formula & symmetry & system & lab value & method & remark & result \\
\hline
FeSe & Cmme & +2.4% biaxial strain in the (001) plane & - & rev-vdW-DF2 & - & magnetic moment 0.0 μB per atom \\
trigonal MoPtS$_{4}$ & P$\bar{3}$m1, #164 & - & - & PBE+D3(BJ) & - & lattice constant a 3.238 Å; lattice constant c 23.14 Å; density 6.627 g/cm³; mean distance to the nearest neighbour 2.420 Å; shortest distance from Pt to its first shell of neighbours 2.402 Å; longest distance from Pt to its first shell of neighbours 2.454 Å \\
rhombohedral CuAgBr$_{2}$ & R3m, #160 & under uniaxial strain of -1% in the [0001] direction & - & PBEsol & - & calculated band gap 0.3 eV \\
CuPt-type Ga$_{2}$AsSb & - & 3 GPa & - & PET-OMat-S (machine-learned potential) & - & volume 26 Å³ per atom \\
hexagonal CsC$_{8}$ & P6/mmm, #191 & - & - & r2SCAN & - & density of states within about 0.2 eV of the Fermi level 0.212 states/eV per atom \\
GaAl5As6 & P3m1 & - & - & LDA & - & hole mass (harmonic mean over directions) 0.222 m_e \\
hexagonal InN & - & under biaxial strain of +3% in the (0001) plane & unstrained InN (P63mc): volume = 15.39 Å³/atom (diffraction) & PBEsol & - & volume 16 Å³ per atom \\
GeSiO4 & Cmmm & -1.6% uniaxial strain along [100] & - & GLLB-SC & - & hole mass (harmonic mean over directions) 1.329 m_e \\
t-HfO$_{2}$ & - & 12 GPa & HfO2 (P21/c) at ambient pressure: volume = 11.53 Å³/atom (diffraction) & PBEsol & - & volume 10 Å³ per atom \\
orthorhombic NbWMo$_{2}$S$_{8}$ & Pmm2, #25 & - & - & rev-vdW-DF2 & - & formation energy -1.1 eV per atom \\
Pb7Bi4Se13 & C2/m & +1% uniaxial strain along [100], other dimensions held & - & PBEsol & - & electron effective mass 0.14 electron masses \\
tetragonal BaCaTi$_{2}$O$_{6}$ & P4mm, #99 & - & - & MS2 & doubtful & hole mass (harmonic mean over directions) 1.587 m_e \\
hexagonal TaNbW$_{2}$Se$_{8}$ & P$\bar{6}$m2, #187 & under uniaxial strain of -0.5% in the [11$\bar{2}$0] direction & - & r2SCAN+D3(BJ) & - & density of states within about 0.4 eV of the Fermi level 0.353 states/eV per atom; energy relative to the unstrained cell 0.313 meV/atom; uniaxial stress, positive in tension -0.850 GPa \\
tetragonal Sr$_{2}$NiCoO$_{6}$ & P4/mmm, #123 & - & - & SevenNet-0 (machine-learned potential) & without LO-TO splitting & highest zone-center phonon 456 cm⁻¹ \\
WMoS2Se2 & P3m1 & +2% biaxial strain in the (0001) plane, other dimensions held & WMoS2Se2 (alloy, P63/mmc): optical gap = 1.74 eV (nanostructure, UV-Vis absorbance) & HSE06@PBE & - & calculated band gap 0.7 eV \\
trigonal Ga$_{6}$PAs$_{2}$Sb$_{3}$ & P3m1, #156 & - & - & PBEsol & - & density 5.312 g/cm³; mean distance to the nearest neighbour 2.497 Å; lattice constant a 4.143 Å; lattice constant c 20.29 Å; mean distance from the Ga site to its 4 nearest neighbours 2.539 Å \\